DFT results

* monoclinic NaBC7 (Pm, #6): r²SCAN cell volume per atom 11 Å³/atom
* rhombohedral Na6O(CO3)2 (R-3, #148): r²SCAN cell volume per atom 13 Å³/atom
* monoclinic LiBa3LaSi2N6 (Cc, #9): r²SCAN cell volume per atom 18 Å³/atom
* W3TeSe5 (Cm): r2SCAN+rVV10 cell volume per atom 22 Å³/atom
* rutile hafnium dioxide: r2SCAN+rVV10 cell volume per atom 12 Å³/atom [measured: HfO2 (P21/c): volume = 11.53 Å³/atom (diffraction)]
* Sm3YPt4O14 (R-3m): r2SCAN+rVV10 cell volume per atom 12 Å³/atom
* monoclinic Cu6Cd5PdAl6S18 (Cm, #8): r2SCANh cell volume per atom 20 Å³/atom
* triclinic (C3AsN3BrF7)(C3AsN3F8)3 (P1, #1): HSE06+D3 cell volume per atom 14 Å³/atom
* monoclinic Cs2PdTe2 (cesium palladium telluride) (C2/m, #12): r2SCAN+rVV10 cell volume per atom 37 Å³/atom
* hexagonal AlTaN2 (aluminum tantalum nitride) (P6_3mc, #186): r²SCAN cell volume per atom 11 Å³/atom
* tetragonal La-Ga compound LaGa6 (I4/mmm, #139): r²SCAN cell volume per atom 20 Å³/atom
* tetragonal Cs16Ag8In7BrCl48 (I4/mmm, #139): HSEsol cell volume per atom 28 Å³/atom